Simulation summary

formula & symmetry & case & method & remark & result & experiment \\
\hline
C2PtSc & P4/nmm & on the lattice of ScCoC2 & r2SCAN+rVV10 & - & density of states within about 0.2 eV of the Fermi level 0.199 states/eV per atom & - \\
BCNi4Sc2Si2 & Amm2 & - & PET-OMat-S (machine-learned potential) & - & volume 11.7 Å³/atom & - \\
Ti6InGa & P-6m2 & - & r2SCAN & - & density of states within about 0.2 eV of the Fermi level 0.827 states/eV per atom & - \\
AuCuSi2Sr & I-4m2 & +1.6% uniaxial strain along [001] & PBEsol & - & lowest optical phonon at the zone centre (negative if imaginary) 77.06 cm⁻¹ & - \\
AgF4Rh & Cmmm & - & rVV10 & - & volume 15.0 Å³/atom & - \\
N6NbTi2Zr3 & P-3m1 & - & PBEsol & - & density of states within about 0.4 eV of the Fermi level 0.384 states/eV per atom; shear modulus (Hill average) 169.2 GPa; Young's modulus (Hill average) 423.4 GPa; elastic constant C11 491.3 GPa; elastic constant C12 149.2 GPa; elastic constant C13 201.9 GPa & - \\
β-V2N & P-31m & - & LDA & - & density of states within about 0.2 eV of the Fermi level 0.557 states/eV per atom & - \\
perovskite AlNSc3 & - & - & PBEsol & - & Poisson's ratio (Hill average) 0.189; longitudinal speed of sound in a polycrystal 8.283 km/s; transverse speed of sound in a polycrystal 5.131 km/s; elastic Debye temperature 658.3 K & - \\
ordered Al0.5Ga0.5SbO4 & P2 & - & SevenNet-l3i5 (machine-learned potential) & - & elastic Debye temperature 611.3 K & - \\
Na3Eu2BiS6 & C2/m & - & r2SCAN & - & bulk modulus 42 GPa & - \\
Na2Hg2TeSe & C2/m & - & r2SCAN & - & mean electronic relative permittivity 6.420; long-wavelength refractive index (mean over directions) 2.534 & - \\
CCo2 & Pnnm & -2.25% biaxial strain in the (001) plane, other dimensions held & PET-OMat-S (machine-learned potential) & - & lowest optical phonon at the zone centre (negative if imaginary) 153.6 cm⁻¹ & - \\
BrIPb & R-3m & - & HSE06+D3 & - & calculated smallest direct gap 2.982 eV & - \\
CdI2-type I2V & - & +3% uniaxial strain along [1-100], other dimensions held & DD-RSH-CAM & - & calculated band gap 4.98 eV & - \\
Cd2Pt & Cmcm & - & PET-OMAD-S (machine-learned potential) & - & shear modulus (Hill average) 32.76 GPa; Young's modulus (Hill average) 90.16 GPa; Poisson's ratio (Hill average) 0.376; longitudinal speed of sound in a polycrystal 3.534 km/s; transverse speed of sound in a polycrystal 1.574 km/s; elastic Debye temperature 203.3 K & - \\
RuCoNiAl3 & P4mm & -1% biaxial strain in the (001) plane & HSE12 & - & calculated band gap 0.00 eV & - \\
OTe5Zn6 & Pm & - & HSE06 & - & formation energy -0.61 eV/atom & - \\
ordered Na0.75Li0.25CuS & C2/m & - & PBEsol & - & longitudinal speed of sound in a polycrystal 4.817 km/s; transverse speed of sound in a polycrystal 2.601 km/s; elastic Debye temperature 337.3 K & - \\
Cd3Se4Sn & I-42m & +2% uniaxial strain along [100] & HSE06 & - & lattice constant c 12.44 Å; density 5.120 g/cm³; mean distance to the nearest neighbour 2.700 Å; shortest distance from Sn to its first shell of neighbours 2.896 Å; longest distance from Sn to its first shell of neighbours 2.896 Å; mean transverse strain -0.863 % & - \\
β-O3Te & - & +1% uniaxial strain along [0001] & r2SCAN & - & calculated band gap 1.89 eV & unstrained O3Te (VF3-type rhombohedral (phase I, beta-O3Te), R-3c): band gap 3.25 eV (powder) \\
Heusler Ni2ScSn & - & - & PET-OMat-S (machine-learned potential) & - & volume 15.3 Å³/atom & volume 15.10 Å³/atom (diffraction) \\
SnGe6C & Pm & - & SOGGA11 & - & volume 20.8 Å³/atom & - \\
Sc2GeTe & P63/mmc & +3.6% uniaxial strain along [11-20] & MACE-MPA-0 (machine-learned potential) & - & lowest optical phonon at the zone centre (negative if imaginary) 71.86 cm⁻¹ & - \\
Y5Te & P4/mmm & - & PBEsol & doubtful: the average over energy may be far from the value at the Fermi level itself, and can even change the other way & density of states within about 0.2 eV of the Fermi level 1.395 states/eV per atom & - \\
HfO3Sr & Cmcm & +1% biaxial strain in the (001) plane & PBEsol & - & volume 13.7 Å³/atom & - \\
Be3Zn2S5 & R3m & - & PBEsol & - & electron effective mass 0.40 m_e & - \\
I6MgPb2 & C2/m & - & rVV10 & - & volume 40.6 Å³/atom & - \\
BaO9Sr2Y4 & R3 & - & HSE06 & - & calculated band gap 5.15 eV & - \\
F2SeTh & Pmmn & - & PBEsol & without LO-TO splitting & highest zone-center phonon 396 cm-1 & - \\
Se6Sn2Zr & R-3 & -1.2% biaxial strain in the (0001) plane & HSE06+D3(BJ) & - & volume 24.4 Å³/atom & - \\
AuCu & Pmma & - & r2SCAN & - & density 14.85 g/cm³; mean distance to the nearest neighbour 2.663 Å; lattice constant a 4.526 Å; lattice constant b 2.800 Å; lattice constant c 4.598 Å; mean distance from the Cu site to its 12 nearest neighbours 2.748 Å & AuCu (tetra-auricupride, P4/mmm): density 15.03 g/cm³ \\
MgNb2Ti & P4/mmm & - & PBEsol & - & volume 17.9 Å³/atom & - \\